Computed values

Compound  Symmetry  Case  Theory  Remark  Result  measured
LuYCo4  F-43m  -  PBEsol, Reuss's bound at 300 K  -  B_R (300 K, PBEsol) 127.9 GPa  -
Th5BBi3  P63/mcm  -  r2SCAN+rVV10  -  crystallographic density D_x 11.69 g cm⁻³; signed distance to the hull of all other phases (positive above) -42 meV per atom; cohesive energy 5.75 eV/atom; DOS at the Fermi level 0.58 per eV per atom  -
KNiAs  P4/nmm  -  r2SCAN+rVV10  -  crystallographic density D_x 4.48 g cm⁻³; signed distance to the hull of all other phases (positive above) 57 meV per atom; cohesive energy 3.34 eV/atom; DOS at the Fermi level 0.76 per eV per atom  -
GeAsSe  Amm2  -  r2SCAN+rVV10  -  crystallographic density D_x 4.82 g cm⁻³; signed distance to the hull of all other phases (positive above) 79 meV per atom; cohesive energy 3.40 eV/atom  GeAsSe (Pnna): density 5.03 g/cm³ (X-ray density, X-ray diffraction)
BaIBr  R3m  -  hybrid DFT (HSE06)  -  computed bandgap 4.2 eV  BaIBr (Pnma): optical gap 5.3 eV (78 K)
ZnTe  Cmcm  -  r2SCAN+rVV10  -  magnetic moment 0.0 Bohr magnetons per atom  -
Cs2CdI2Cl2  I4/mmm  gap: HSE06, wavelength: 589, thickness: 500  r2SCAN+rVV10 with independent particles and HSE06's gap, where absorption reaches 1 per μm  -  threshold energy hν for an absorption coefficient of 1 per micron 3.68 eV  -
Be5NiCo2  P4/mmm  -  DFT-PBEsol  -  ρ(300 K) 11 μΩ·cm  -
CaAlTeBr3  P3m1  -  DFT (r2SCAN)  -  mean atomic volume 34 A^3/atom  -
NbKSb2  P-6m2  -  the learned potential PET-MAD, at its own relaxed structure and not DFT's  -  V_0 (MLIP-relaxed structure) 28.50 A^3/atom; MLIP formation energy (MLIP-relaxed structures) -0.405 eV/atom; energy relative to competing phases from a machine-learning potential at its own optimized geometries 59 meV per atom  -
Li2CdTeI2  Imm2  -  r2SCAN+rVV10  -  magnetic moment 0.0 Bohr magnetons per atom  -
PbAu2Th  Fm-3m  -  isotropic Eliashberg theory in r2SCAN  -  isotropic Eliashberg T_c 0.3 K  -
HgAgNO3  Cm  -  r2SCAN+D4  -  magnetic moment 0.0 Bohr magnetons per atom  -
Sn2Na  P6/mmm  -  r2SCAN, for the best-conducting or the mean polarisation  above a zero of ε1 at 0.78 eV that is too damped to count  energy of the first plasmon for the polarisation of highest conductivity or averaged over polarisations 4.46 eV  -
SnBaGe4  P6/mmm  -  DFT (r2SCAN)  -  mean atomic volume 24 A^3/atom  -
K3VO8  I-42m  -  DFT (r2SCAN)  -  mean atomic volume 14 A^3/atom  -
AlInHgTe4  I-4  -  hybrid DFT (HSE06)  -  computed bandgap 1.7 eV  -
Al3Pb5F19  I4cm  -  DFT (r2SCAN)  -  formation energy per atom -3.2 eV/atom  -
LiRbS  P4/nmm  -  time-dependent LDA  -  main EELS peak energy (TDDFT) 21.0 eV  -
SrAlSi  P-6m2  -  DFT (r2SCAN)  -  Allen-Dynes logarithmic average frequency ω_ln calculated with the r2SCAN functional 13.7 meV; r2SCAN London penetration depth λ_L in the clean limit 65 nm; intrinsic coherence length ξ_0 from r²SCAN 100 nm; r2SCAN superconducting gap anisotropy on the Fermi surface 62 %; r2SCAN product λ⟨ω²⟩ of EPC constant and mean square phonon frequency 236 meV²  -
GaBeF5  C2/c  -  DFT (r2SCAN)  -  ion-clamped dielectric constant 1.97  -
Zn4Cu3Pd  Im-3m  -  DFT (r2SCAN)  -  crystallographic density D_x 8.97 g cm⁻³; signed distance to the hull of all other phases (positive above) 17 meV per atom; cohesive energy 2.92 eV/atom; DOS at the Fermi level 0.28 per eV per atom  -
Ni3B  Pnma  -  DFT (r2SCAN)  -  current spin polarization (I_maj − I_min)/(I_maj + I_min) 0.0 %; smallest unscreened plasma frequency for any polarisation direction 2.83 eV; maximum plasma frequency over all directions 3.88 eV; resistivity scaling figure of merit ρ_0 × λ 10.7 10⁻¹⁶ Ω m²; (ρλ)_min (best transport axis) 8.7 10⁻¹⁶ Ω m²; resistivity × electron MFP, worst axis 16.1 10⁻¹⁶ Ω m²  -
alpha-Al2Ca3N4  -  -  r2SCAN with independent particles and HSE06's gap, where absorption reaches 1 per μm  by direct transitions alone, 0.29 eV above the indirect gap  threshold energy hν for an absorption coefficient of 1 per micron 3.72 eV  -
Pb3B2O6  R-3c  -  DFT (r2SCAN)  -  formation energy per atom -1.9 eV/atom  -
Pt7Pd  Fm-3m  -  isotropic Eliashberg theory in PBEsol  -  isotropic Eliashberg T_c 0.6 K  -
AgKCl2  Pmn21  -  r2SCAN+rVV10  -  crystallographic density D_x 3.62 g cm⁻³; cohesive energy 3.13 eV/atom  -
Cd2Si2SbAs3  C2  -  hybrid DFT (HSE06)  -  computed minimum vertical gap between the valence and conduction bands 1.09 eV; computed band-gap energy (incl. SOC) 1.02 eV; crystallographic density D_x 5.12 g cm⁻³; signed distance to the hull of all other phases (positive above) 33 meV per atom  -
Be2SrBr6  C2/m  -  rev-vdW-DF2  -  mean atomic volume 28 A^3/atom  -
Ga3NiSc  Pm-3m  -  DFT (r2SCAN)  -  magnetic moment 0.0 Bohr magnetons per atom  -
cubic perovskite PaKO3  -  -  r2SCAN, of the electrons alone, at long wavelengths  -  refractive index 2.027; birefringence 0.000  -
GaLa3  Pm-3m  -  linear response in r2SCAN  -  λ 3.86  -